DFT results

PBE predicts that scheelite-type LuVO4 (001) (d_slab = 11.0 Å) has a computed energy band gap of 2.5 eV. Measurements on bulk LuVO4 (I41/amd) find a band gap of 3.87 eV (luminescence excitation spectra).